[r2SCAN meta-GGA] NaAl(BF4)F3 (R3): magnetic moment = 0.0 μB per atom
[r2SCAN meta-GGA] Fe6ZnInH2 (Fm-3m): ΔEf = 0.0 eV atom⁻¹
[DFT (PBE)] Mg2IrSn2 (Pn-3m): cell volume per atom = 24 A^3/atom
[HSE06 hybrid DFT] potassium chlorite (Cmcm): calculated Eg^dir = 4.73 eV
[HSEsol] Li2MgSnSe4 (I-4): ΔEf = -1.1 eV atom⁻¹
[r2SCAN meta-GGA] Re3IrN (P63mc): cell volume per atom = 13 A^3/atom
[PBE force theorem, mean field] CrVWO6 (P4_2nm), transition: Néel: T_N (MFA, magnetic force theorem) = 232 K
[r2SCAN meta-GGA] LiTi2Tc (Fm-3m): ΔEf = -0.1 eV atom⁻¹
[r2SCAN0] trigonal lithium hexafluorozirconate: magnetic moment = 0.0 μB per atom
[r2SCAN+U] MnFeF5 (C2/c): ΔEf = -2.8 eV atom⁻¹
[r2SCANh] SrBe4O5 (C2/c): calculated Eg^dir = 5.87 eV, mass density = 3.56 g/cm³, energy above the convex hull of competing phases = 26 meV per atom
[r2SCAN+rVV10] Na2YBiS4 (C2): magnetic moment = 0.0 μB per atom
[r2SCAN+D3] α-titanium nitride iodide (Pmmn): cell volume per atom = 21 A^3/atom; vs lab value: volume = 20.68 Å³/atom (diffraction)
[r2SCAN+U+rVV10] iron tetrachloride (I-42m): mass density = 2.64 g/cm³, energy above the convex hull of competing phases = 197 meV per atom, N(EF) = 0.76 per eV per atom
[r2SCAN meta-GGA] LiCo2Se2 (Cmcm): mass density = 5.24 g/cm³, E_coh = 3.53 eV atom⁻¹, N(EF) = 0.521 per eV per atom
[r2SCAN meta-GGA] NiCoSe2 (Cm): calculated bandgap = 0.0 eV
[r2SCAN meta-GGA] BeSiO3 (C2/c): magnetic moment = 0.0 μB per atom
[HSE06 hybrid DFT] Ba2SbCl (Pnma): calculated Eg^dir = 1.65 eV
[DFT (PBE)] NaGd2F7 (C2/m): mass density = 5.78 g/cm³, energy above the convex hull of competing phases = 62 meV per atom, E_coh = 5.39 eV atom⁻¹
[DFT (PBE)] ErAl3O6 (C2/c): cell volume per atom = 11 A^3/atom
[r2SCAN meta-GGA] NaSiBO4 (Pna2_1), spin-unpolarized: mass density = 2.84 g/cm³, E_coh = 6.02 eV atom⁻¹
[HSE06 hybrid DFT] V2MoO8 (P1): calculated bandgap = 4.2 eV
[r2SCAN meta-GGA] VMnNi2Sb2 (P-4m2): magnetic moment = 1.0 μB per atom
[r2SCAN+U] Ba2CoTaO6 (C2/m): highest magnetic moment on any atom = 3.02 Bohr magnetons, magnetisation μ0M = 0.00 T, energy of the lowest non-ferromagnetic order relative to the ferromagnetic state = -2 meV per magnetic atom